| Crystal | Symmetry | Functional | Average volume per atom [Å³/atom] | expt. |
|---|---|---|---|---|
| ordered Cd0.8Zn0.2Se | I-4 | r2SCAN | 27.4 | - |
| ordered CdTe0.5Se0.5 | P-4m2 | HSE06+D3 | 30.5 | - |
| zirconium silicon telluride | P4/nmm | r2SCAN+D4 | 22.6 | volume 21.66 Å³/atom (295 K, diffraction) |
| ordered Ta0.5Nb0.5WS4 | Pmm2 | r2SCAN+D4 | 19.0 | - |
| VRhP | Pnma | r2SCAN | 13.3 | - |
| Ca2LaTaO6 | Pc | HSE06 | 13.6 | - |
| Ho3TaO7 | C2221 | HSE06 | 13.1 | - |
| LiMgAg3 | P4/mmm | r2SCAN | 16.9 | - |
| HfAl2Ge | I-4m2 | r2SCAN | 16.7 | - |
| Cu2ZnGeTe3S | Cm | r2SCAN+rVV10 | 24.4 | - |
| thallium metaborate | P41 | r2SCAN | 16.1 | volume 15.91 Å³/atom (diffraction) |
| ordered Al2Sn0.25Ge1.75O7 | P1 | HSE06 | 11.7 | - |
| europium(III) bromide | Cmcm | r2SCAN+rVV10 | 29.5 | - |
| PrAg2Zn3 | P6/mmm | r2SCAN | 18.8 | - |
| Ca2Pt3Si | R-3m | r2SCANh | 17.8 | - |
| TaNb7Si8O32 | I-42m | r2SCAN | 10.7 | - |